Computed values

compound & space group & case & theory & calculated E_g [eV] & measured \\
\hline
NiCu4Al2 & #166 & - & HSEsol & 0.00 & - \\
LiNbIrAl & #216 & - & SCAN & 0.20 & - \\
ordered Mg0.25Cd0.25Hg0.5Se & #121 & +3% biaxial strain in the (110) plane, other dimensions held & DFT-HSE06 & 0.88 & - \\
Zn3V2O8 & R-3m & -1% biaxial strain in the (0001) plane & optPBE-vdW & 2.87 & unstrained Zn3V2O8 (Cmce): band gap 2.96 eV (powder, UV-vis absorption edge with integrating sphere) \\
ZrTe5 & #63 & - & SCAN+rVV10 & 0.00 & band gap 0.01 eV (orthorhombic Cmcm, single crystal, 2 K, magneto-optical transmission) \\
ordered Mg0.25Zn0.75S0.75Te0.25 & #156 & +2.25% shear strain between [0001] and [1-100] & PBEsol0 & 1.91 & - \\
In3B2SbAs4 & #44 & -3.6% uniaxial strain along [100] & DFT-HSE06 & 0.00 & - \\
WRu3CoSi5 & #99 & +2.4% biaxial strain in the (001) plane, other dimensions held & mBEEF & 0.00 & - \\
IrBO3 & R-3c & - & DFT (LDA) & 1.63 & - \\
VMnFeMg & #129 & - & PBEsol+DMFT & 0.00 & - \\
ScCr2AlO6 & #146 & +1.6% uniaxial strain along [0001] & M06 & 4.31 & - \\
Sr2LiAgIn4Sn2 & Amm2 & - & HSE03 & 0.00 & - \\
AgZnSeH & #166 & - & M06 & 2.77 & - \\
ordered Ga0.4Al0.6As0.2Sb0.8 & #8 & +1% uniaxial strain along [010] & DFT-HSE06 & 1.12 & - \\
Y3InN2 & #194 & at 16 GPa & DFT-r2SCAN & 0.00 & - \\
PtN2O2 & #166 & +1.2% uniaxial strain along [1-100] & HSE06+D3(BJ) & 3.14 & - \\